Computed values

| Formula | Symmetry | Case | Theory | Remark | Result | measured |
|---|---|---|---|---|---|---|
| rock-salt SnP | Fm-3m | - | r²SCAN+D3(BJ)-ATM+SOC | doubtful | density of states N(E) averaged over approximately EF ± 0.4 eV 0.309 states/eV per atom | - |
| vanadium selenide (VSe) | P63/mmc, #194 | (11-20) surface plane, film thickness 7.3 Å | WC | not the ground state | density of states N(E) averaged over approximately EF ± 0.4 eV 1.065 states/eV per atom; spin polarization around the Fermi energy 42.47 %; maximum spin magnetic moment on a single atom 1.794 μB | - |
| W14TaMo intermetallic | I-42m, #121 | - | LAK | - | density of states N(E) averaged over approximately EF ± 0.4 eV 0.350 states/eV per atom | - |
| Si4C3Ge | P-4m2, #115 | C(Si)× (next to 2 C), 32 atoms per supercell | DFT (PBEsol) | - | density of states N(E) averaged over approximately EF ± 0.4 eV 0.143 states/eV per atom | - |
| Nb4AlC3 MAX phase | - | Ga(Al), doped with 16.7% gallium | r2SCAN meta-GGA | - | density of states N(E) averaged over approximately EF ± 0.4 eV 0.298 states/eV per atom | - |
| Mn2AlB2 MAB phase | Cmmm | - | DFT (PBE) | - | density of states N(E) averaged over approximately EF ± 0.4 eV 0.571 states/eV per atom; spin polarization around the Fermi energy 21.92 %; maximum spin magnetic moment on a single atom 0.387 μB | ordered moment = 0.71 μB (for Mn, 1.6 K, neutron powder diffraction) |
| Ti4GaAl3 intermetallic | Pmmm, #47 | - | DFT (PBE) | - | density of states N(E) averaged over approximately EF ± 0.4 eV 0.858 states/eV per atom | - |
| B8 AlAs | - | - | SCAN | - | density of states N(E) averaged over approximately EF ± 0.4 eV 0.176 states/eV per atom | - |
| V2SnPtS4Se4 | - | isolated sheet | DFT (PBE) | - | density of states N(E) averaged over approximately EF ± 0.4 eV 0.523 states/eV per atom; spin polarization around the Fermi energy 70.71 %; maximum spin magnetic moment on a single atom 1.122 μB | - |
| B2 NiMn | - | - | LAK | - | density of states N(E) averaged over approximately EF ± 0.4 eV 0.413 states/eV per atom; spin polarization around the Fermi energy -30.93 %; maximum spin magnetic moment on a single atom 3.795 μB | - |
| vanadium nickel silicide (VNiSi) | F-43m, #216 | Fe(Ni), doped with 25% iron | r2SCAN meta-GGA | doubtful | density of states N(E) averaged over approximately EF ± 0.4 eV 0.558 states/eV per atom; spin polarization around the Fermi energy 79.61 %; total spin magnetic moment of the cell 1.961 μB; maximum spin magnetic moment on a single atom 0.647 μB | - |
| hafnium tantalum carbide (HfTa4C5) | C2/m, #12 | Hf(Ta)× (site 1 of 2), 30 atoms per supercell | r²SCAN+D3(BJ) | - | density of states N(E) averaged over approximately EF ± 0.4 eV 0.260 states/eV per atom | - |
| dhcp Al | P63/mmc, #194 | Pb(Al) (site 2 of 2), 1-in-36 replacement | DFT (PBE) | - | density of states N(E) averaged over approximately EF ± 0.4 eV 0.408 states/eV per atom | - |
| SnGeTe3Se | - | isolated sheet | DFT (PBE) | - | density of states N(E) averaged over approximately EF ± 0.4 eV 0.620 states/eV per atom | - |
| Nb3Ir | Pm-3n | neutral Ir vacancy, 32-atom cell | DFT (PBEsol) | - | density of states N(E) averaged over approximately EF ± 0.4 eV 0.855 states/eV per atom | - |
| Mo2CuAl5 | P4/mmm | - | DFT (PBEsol) | - | density of states N(E) averaged over approximately EF ± 0.4 eV 0.180 states/eV per atom | - |
| WReS2Te2 | Pm, #6 | - | PBE+D3(BJ) | - | density of states N(E) averaged over approximately EF ± 0.4 eV 0.436 states/eV per atom; spin polarization around the Fermi energy 4.00 %; maximum spin magnetic moment on a single atom 0.215 μB | - |
| Ag9GaSn2 | P-3m1 | - | MS2 | - | density of states N(E) averaged over approximately EF ± 0.4 eV 0.314 states/eV per atom | - |
| Mn4Co3NiAl4Si4 | P-43m, #215 | - | DFT (PBE) | doubtful | density of states N(E) averaged over approximately EF ± 0.4 eV 0.565 states/eV per atom; mixing energy relative to MnCoAlSi and MnNiAlSi in the F-43m structure -12.30 meV/atom | - |
| molybdenum chromium nitride (Mo3CrN4) | P-6m2, #187 | v(Mo)× (site 1 of 2), 32 atoms per supercell | DFT (PBE) | - | density of states N(E) averaged over approximately EF ± 0.4 eV 0.518 states/eV per atom | - |
| D022 TiAl3 | - | Zr(Ti), 1-in-9 replacement | DFT (PBEsol) | - | density of states N(E) averaged over approximately EF ± 0.4 eV 0.434 states/eV per atom | - |
| C14 ZrOs2 | - | - | rev-vdW-DF2 | - | density of states N(E) averaged over approximately EF ± 0.4 eV 0.897 states/eV per atom | - |
| tantalum tungsten sulfide (TaWS4) | P-6m2, #187 | vanadium dopant on a tantalum site, (0001)-oriented, in-plane biaxial strain of +1%, 1 of 4 sites doped | PBE+D3(BJ) | - | density of states N(E) averaged over approximately EF ± 0.4 eV 0.306 states/eV per atom; spin polarization around the Fermi energy -8.57 %; total spin magnetic moment of the cell 1.663 μB; maximum spin magnetic moment on a single atom 0.981 μB | - |
| Zr2CN | P4/mmm, #123 | - | DFT-LDA | - | density of states N(E) averaged over approximately EF ± 0.4 eV 0.264 states/eV per atom | - |